Calculated properties

K$_{2}$CaZr(C$_{2}$O$_{4}$)$_{4}$·8H$_{2}$O [I-4, #82] was studied in r2SCAN+rVV10, where its C 2p PDOS per atom integrated over occupied states equals 1.9, its mean energy of the filled carbon 2p states measured from the valence band edge equals -6.22 eV, its O 2p PDOS per atom integrated over occupied states equals 4.8 and its mean energy of the filled oxygen 2p states measured from the valence band edge equals -3.01 eV.
Within r²SCAN, Sc2HfRh3 [P4/mmm] is found to have a mean Sc Bader volume of 10.3 Å3, a mean Hf Bader volume of 12.9 Å3 and a mean Rh Bader volume of 22.6 Å3.
Ba$_{2}$Pt$_{2}$Ag [Immm, #71] was studied in r²SCAN, where its Ba 5p PDOS per atom integrated over occupied states equals 6.0, its barycentre of the filled part of the Ba 5p band referenced to the Fermi energy equals -13.97 eV, its Pt 5d PDOS per atom integrated over occupied states equals 9.4, its barycentre of the filled part of the Pt 5d band referenced to the Fermi energy equals -2.72 eV, its Ag 4d PDOS per atom integrated over occupied states equals 9.9 and its barycentre of the filled part of the Ag 4d band referenced to the Fermi energy equals -5.02 eV.
BaSrAuAs [F-43m] was studied in r2SCAN+rVV10, where its minimum Ba–As interatomic distance equals 3.36 Å, its minimum Ba–Au interatomic distance equals 3.36 Å and its minimum Sr–Au interatomic distance equals 3.36 Å.
Within r²SCAN, BaCaGa [P4/nmm] is found to have an absorption cross section per unit volume of a small sphere in water from 400 to 700 nm of 22 μm²/μm³ and an absorption cross section per unit volume of a small sphere in water from 700 to 1350 nm of 6.4 μm²/μm³.
Within r²SCAN, TiRhCu [C2/c, #15] is found to have a V$_{zz}$ at the Cu nucleus of 2.68 ×10²¹ V/m², a η of the EFG at Cu of 0.73, a magnitude of e²qQ/h at the Cu site of 14.3 MHz and a frequency of the uppermost Cu NQR line of 7.74 MHz.
Li2CaLaF8 [I-4] was studied in r²SCAN, where its cell volume per atom equals 13.0 Å³/atom.
Within r2SCAN+rVV10, Cu$_{2}$RhBr$_{6}$ [C2/m, #12] is found to have a minimum Cu–Br interatomic distance of 2.49 Å and a minimum Rh–Br interatomic distance of 2.49 Å.
BaMnGe$_{2}$S$_{6}$ [C2/c, #15] was studied in r²SCAN, where its bulk modulus B equals 46 GPa.
SbO$_{2}$F [Cc, #9] was studied in r²SCAN, where its V$_{zz}$ at the Sb nucleus equals -15.1 ×10²¹ V/m², its η of the EFG at Sb equals 0.94, its magnitude of e²qQ/h at the Sb site equals 198 MHz, its frequency of the uppermost Sb NQR line equals 53.0 MHz, its V$_{zz}$ at the F nucleus equals 17.2 ×10²¹ V/m² and its η of the EFG at F equals 0.22.
As measured, MnFeCoSi (F-43m) has a saturation moment per atom of 1.012 μB (5 K, SQUID magnetometry). MnFeCoSi [F-43m] was studied in r2SCAN+SOC, where its spin magnetisation equals 1.64 T.
BaCuScTeS$_{2}$ [Cmcm, #63] was studied in r2SCAN+rVV10, where its minimum Cu–S interatomic distance equals 2.30 Å, its minimum Cu–Te interatomic distance equals 2.58 Å, its minimum Sc–S interatomic distance equals 2.66 Å and its minimum Ba–S interatomic distance equals 3.17 Å.
Within r2SCAN+rVV10, C8H6CdClN3O3S [#4] is found to have a hole effective mass along [010] of 1.8 m₀, a hole eff. mass (10° from [101]) of 12 m₀ and a hole eff. mass (15° from [10−1]) of 47 m₀.
Within r²SCAN, Ca$_{2}$GeN$_{2}$ [P4$_{2}$/mbc, #135] is found to have a C11 of 168 GPa, a C12 of 53.1 GPa, a C13 of 44.3 GPa, a C33 of 157 GPa, a C44 of 60.5 GPa and a C66 of 62.5 GPa.
Within r²SCAN, LiRh$_{3}$Si$_{2}$ [P-3m1, #164] is found to have an imaginary part of the interband dielectric function at 0.5 eV of 12, an imaginary part of the interband dielectric function at 0.75 eV of 20, an imaginary part of the interband dielectric function at 1 eV of 23, an imaginary part of the interband dielectric function at 1.25 eV of 22, an imaginary part of the interband dielectric function at 1.5 eV of 19 and an imaginary part of the interband dielectric function at 2 eV of 14.
GdAl$_{3}$ [R-3m, #166] was studied in r²SCAN, where its density of states at the Fermi level equals 0.33 per eV per atom.